At the r²SCAN level, caesium silver antimony chloride double perovskite shows a lattice parameter a of 10.69 angstrom, a density ρ of 3.846 g/cm^3, an average nearest-neighbour interatomic distance of 2.881 angstrom, a smallest first-neighbour distance of silver of 2.697 angstrom and a d_max from Ag to its first coordination shell of 2.697 angstrom. When it is measured, a = 10.664 Å (single crystal, 213 K, single-crystal X-ray diffraction).
According to r²SCAN, AuAgIn (F-43m) has a lattice parameter a of 6.431 angstrom, a density ρ of 10.48 g/cm^3 and an average nearest-neighbour interatomic distance of 2.785 angstrom.
According to r²SCAN, ordered Ge0.125Si0.875 (I-42m) has a lattice parameter a of 5.465 angstrom, a cell parameter along the c axis of 10.93 angstrom, a density ρ of 2.739 g/cm^3 and an average nearest-neighbour interatomic distance of 2.359 angstrom.
At the GGA-PBEsol level, magnesia shows a lattice parameter a of 4.216 angstrom, a density ρ of 3.572 g/cm^3, an average nearest-neighbour interatomic distance of 2.108 angstrom and a mean interatomic distance between magnesium and its 6 nearest neighbouring atoms of 2.108 angstrom. In the lab, it shows a = 4.216 Å (rocksalt, bulk crystal) and a density of 3.5 g/cm³ (periclase).
At the GGA-PBEsol level, SnGeSi4 (I-4m2) (ε_biax = +4.5% in the (001) plane) shows a lattice parameter a of 4.169 angstrom, a cell parameter along the c axis of 16.36 angstrom, a density ρ of 3.548 g/cm^3, an average nearest-neighbour interatomic distance of 2.460 angstrom, a smallest first-neighbour distance of tin of 2.585 angstrom and a d_max from Sn to its first coordination shell of 2.585 angstrom.
According to GGA-PBEsol, InGaAlN3 (P3m1) (ε_biax = -2.4% in the (0001) plane) has a lattice parameter a of 3.181 angstrom, a cell parameter along the c axis of 8.158 angstrom, a density ρ of 5.890 g/cm^3, an average nearest-neighbour interatomic distance of 1.929 angstrom, a smallest first-neighbour distance of indium of 2.065 angstrom and a d_max from In to its first coordination shell of 2.162 angstrom.
At the GGA-PBEsol level, gallium(III) phosphide (at 2 GPa) shows a lattice parameter a of 5.395 angstrom, a density ρ of 4.259 g/cm^3, an average nearest-neighbour interatomic distance of 2.336 angstrom, a smallest first-neighbour distance of gallium of 2.336 angstrom, a d_max from Ga to its first coordination shell of 2.336 angstrom and a change in cell volume of -2.195 %. Measurements on GaP (F-43m) at ambient pressure find a density of 4.13 g/cm³ (theoretical density). Measurements on GaP (zincblende, F-43m) at ambient pressure find a = 5.45 Å (table headed low temperature).
At the GGA-PBEsol level, molybdenum shows a lattice parameter a of 3.129 angstrom, a density ρ of 10.40 g/cm^3, an average nearest-neighbour interatomic distance of 2.710 angstrom and a mean interatomic distance between molybdenum and its 8 nearest neighbouring atoms of 2.710 angstrom. Experiment gives it a = 3.147 Å (bcc, high-purity compact metal) and a density of 10.2 g/cm³ (cubic).
According to GGA-PBEsol, Ti3Al (P63/mmc) has a lattice parameter a of 5.681 angstrom, a cell parameter along the c axis of 4.605 angstrom, a density ρ of 4.401 g/cm^3, an average nearest-neighbour interatomic distance of 2.790 angstrom, a smallest first-neighbour distance of titanium of 2.784 angstrom and a d_max from Ti to its first coordination shell of 2.898 angstrom. Experimentally, it has a = 5.782, c = 4.629 Å (α2, D0_19) and a density of 4.2 g/cm³.
According to GGA-PBEsol, ordered Sc0.5Al0.5N (P-4m2) (ε_biax = +1% in the (001) plane) has a lattice parameter a of 3.285 angstrom, a cell parameter along the c axis of 4.583 angstrom, a density ρ of 3.356 g/cm^3, an average nearest-neighbour interatomic distance of 1.972 angstrom, a smallest first-neighbour distance of aluminum of 1.939 angstrom and a d_max from Al to its first coordination shell of 1.939 angstrom.
At the r²SCAN level, RuIrGeSi (P4mm) shows a lattice parameter a of 2.897 angstrom, a cell parameter along the c axis of 6.425 angstrom, a density ρ of 12.13 g/cm^3 and an average nearest-neighbour interatomic distance of 2.540 angstrom.
At the GGA-PBEsol level, kotulskite (PdTe) (P63/mmc) (+1.5% biaxial strain in the (0001) plane) shows a lattice parameter a of 4.222 angstrom, a cell parameter along the c axis of 5.535 angstrom, a density ρ of 9.096 g/cm^3, an average nearest-neighbour interatomic distance of 2.785 angstrom, a smallest first-neighbour distance of tellurium of 2.803 angstrom and a d_max from Te to its first coordination shell of 2.803 angstrom. When unstrained PdTe (kotulskite, nickeline type, P63/mmc) is measured, the density is 9.18 g/cm³. When unstrained PdTe (P63/mmc) is measured, a = 4.152, c = 5.672 Å (diffraction).
At the GGA-PBEsol level, CsCl-type CoGa shows a lattice parameter a of 2.840 angstrom, a density ρ of 9.328 g/cm^3 and an average nearest-neighbour interatomic distance of 2.459 angstrom. Experiment gives it a = 2.86 Å (B2).
According to GGA-PBEsol, LiZnP (F-43m) has a lattice parameter a of 5.674 angstrom, a density ρ of 3.756 g/cm^3, an average nearest-neighbour interatomic distance of 2.457 angstrom, a smallest first-neighbour distance of zinc of 2.457 angstrom and a d_max from Zn to its first coordination shell of 2.457 angstrom. Experiment gives it a = 5.76 Å.
At the GGA-PBEsol level, RuO2 (P42/mnm) (+1% uniaxial strain along [001]) shows a lattice parameter a of 4.450 angstrom, a cell parameter along the c axis of 3.123 angstrom, a density ρ of 7.147 g/cm^3, an average nearest-neighbour interatomic distance of 1.932 angstrom, a smallest first-neighbour distance of oxygen of 1.932 angstrom and a d_max from O to its first coordination shell of 1.978 angstrom. Measurements on unstrained RuO2 (P42/mnm) find a = 4.497, c = 3.105 Å (powder). Measurements on unstrained RuO2 (tetragonal, P42/mnm) find a density of 6.97 g/cm³ (relative density).
According to GGA-PBEsol, phi-AgIn2 (I4/mcm) has a lattice parameter a of 6.791 angstrom, a cell parameter along the c axis of 5.667 angstrom, a density ρ of 8.578 g/cm^3 and an average nearest-neighbour interatomic distance of 2.900 angstrom. As measured, it has a = 6.883, c = 5.615 Å (CuAl2 type).
According to GGA-PBEsol, MgZnSSe (Pmm2) has a lattice parameter a of 3.955 angstrom, a lattice parameter b of 3.999 angstrom, a cell parameter along the c axis of 5.666 angstrom, a density ρ of 3.720 g/cm^3, an average nearest-neighbour interatomic distance of 2.397 angstrom and a smallest first-neighbour distance of selenium of 2.437 angstrom.
According to GGA-PBEsol, OsAl2 (I4/mmm) (ε_biax = -0.5% in the (110) plane) has a lattice parameter a of 3.152 angstrom, a cell parameter along the c axis of 8.247 angstrom, a density ρ of 9.899 g/cm^3, an average nearest-neighbour interatomic distance of 2.591 angstrom, a smallest first-neighbour distance of osmium of 2.591 angstrom and a d_max from Os to its first coordination shell of 3.152 angstrom. When unstrained OsAl2 (MoSi2 type, I4/mmm) is measured, a = 3.162, c = 8.302 Å.
At the r²SCAN level, cristobalite-type boron arsenate (ε_biax = +1% in the (001) plane) shows a lattice parameter a of 4.540 angstrom, a cell parameter along the c axis of 6.768 angstrom, a density ρ of 3.564 g/cm^3, an average nearest-neighbour interatomic distance of 1.509 angstrom, a smallest first-neighbour distance of boron of 1.471 angstrom and a d_max from B to its first coordination shell of 1.471 angstrom. Measurements on unstrained BAsO4 (tetragonal, I-4) find a = 4.467, c = 6.79 Å and a density of 3.64 g/cm³ (298 K).
According to GGA-PBEsol, niobium subcarbide (P-3m1) (at 3 GPa) has a lattice parameter a of 3.097 angstrom, a cell parameter along the c axis of 4.925 angstrom, a density ρ of 8.027 g/cm^3, an average nearest-neighbour interatomic distance of 2.174 angstrom, a smallest first-neighbour distance of niobium of 2.174 angstrom and a d_max from Nb to its first coordination shell of 2.174 angstrom. Experiment gives Nb2C (Mo2C type, P-3m1) at ambient pressure a = 3.122, c = 4.964 Å and a density of 7.85 g/cm³ (x-ray).
At the GGA-PBEsol level, löllingite-type ruthenium diarsenide (at 2 GPa) shows a lattice parameter a of 5.420 angstrom, a lattice parameter b of 6.156 angstrom, a cell parameter along the c axis of 2.954 angstrom, a density ρ of 8.454 g/cm^3, an average nearest-neighbour interatomic distance of 2.428 angstrom and a smallest first-neighbour distance of arsenic of 2.428 angstrom. In the lab, RuAs2 (Pnnm) shows a = 5.41, b = 6.17 Å (on the paper's own axes). In the lab, RuAs2 (marcasite, Pnnm) at ambient pressure shows a density of 8.25 g/cm³ (from X-ray cell).
At the GGA-PBEsol level, PbSnSSe (R3m) shows a lattice parameter a of 4.189 angstrom, a cell parameter along the c axis of 20.53 angstrom, a density ρ of 6.979 g/cm^3 and an average nearest-neighbour interatomic distance of 2.926 angstrom.
At the GGA-PBEsol level, ordered Mg0.5Zn0.5Te (P-4m2) (ε_biax = -0.5% in the (001) plane) shows a lattice parameter a of 4.380 angstrom, a cell parameter along the c axis of 6.357 angstrom, a density ρ of 4.695 g/cm^3, an average nearest-neighbour interatomic distance of 2.676 angstrom, a smallest first-neighbour distance of tellurium of 2.646 angstrom and a d_max from Te to its first coordination shell of 2.769 angstrom.
At the GGA-PBEsol level, BeCdSSe (P3m1) shows a lattice parameter a of 3.797 angstrom, a cell parameter along the c axis of 6.579 angstrom, a density ρ of 4.698 g/cm^3, an average nearest-neighbour interatomic distance of 2.284 angstrom, a smallest first-neighbour distance of selenium of 2.193 angstrom and a d_max from Se to its first coordination shell of 2.193 angstrom.